First-principles data

DFT-r2SCAN predicts that the (20-21) surface of Sc2Ni12P7 [P-6] (no spin) has a surface energy σ of 1.54 J/m². DFT-r2SCAN predicts that PdSi (palladium monosilicide) [P4/nmm] has a net magnetic moment μ of 0.00 μ_B/atom. G₀W₀@r2SCAN gives Mg3TeSe2 [Cc] a calculated difference between the direct and fundamental G0W0 band gaps without excitonic effects of 0.01 eV. DFT-r2SCAN gives FeCo4Ga5 [R-3m] a maximum atomic magnetic moment μ_max of 1.75 μB, a net magnetization of 0.00 T and a magnitude of the spin polarisation P at the Fermi energy of 0.00 %. DFT-r2SCAN gives perovskite-type rubidium tantalate a calculated bandgap of 2.51 eV. RPBE gives the (11-21) surface of hexagonal YPdAl [P-62m] a hydrogen adsorption energy calculated with the RPBE functional of -0.64 eV. G₀W₀@r2SCAN (with r2SCAN's spin-orbit coupling added) predicts that SrCaSi [Pnma] has a calculated minimum direct band gap (G0W0+SOC) of 1.02 eV and a calculated G₀W₀+SOC gap difference E_g(direct) − E_g(fundamental) of 0.02 eV. r2SCAN+U predicts that monoclinic erbium nickelate has an E_form of -2.56 eV atom⁻¹. DFT-r2SCAN gives the (511) surface of MoSI [F-43m] (remark: may be polar) a surface energy σ of 0.39 J/m². DFT-r2SCAN gives Zr3VFe8 [R3m] a net magnetic moment μ of 1.10 μ_B/atom. DFT-r2SCAN gives He_i in ordered Hf0.5Ti0.5Pd3 [P6_3/mmc] a He–host binding energy for a single guest atom of -3.29 eV, a ΔV_rel(He_i) of 9.6 Å^3 and a change in total magnetic moment of the cell on adding one He atom of 0.00 μB. DFT-r2SCAN predicts that Ti3Zn3N [Fd-3m] has a D_calc of 6.34 g/cm3, an E_compound − E_competing phases of -9 meV/atom, an energy of cohesion of 4.12 eV atom⁻¹ and a DOS at the Fermi level of 0.72 per eV per atom. DFT-r2SCAN gives B1 calcium sulfide a volume per atom of 23.1 A^3/atom. In experiments on it, the volume is 23.03 Å³/atom (diffraction). r2SCANh gives ordered CdTe0.2Se0.8 [P3m1] a net magnetic moment μ of 0.00 μ_B/atom. r2SCAN+U gives ordered Cd0.125Zn0.875NiO2 [R-3m] a shear modulus of elasticity of 82 GPa and an elastic modulus of 216 GPa. DFT-r2SCAN predicts that the (11-22) surface of HoGa2 [P6/mmm] has an E_vac − E_F of 4.08 eV.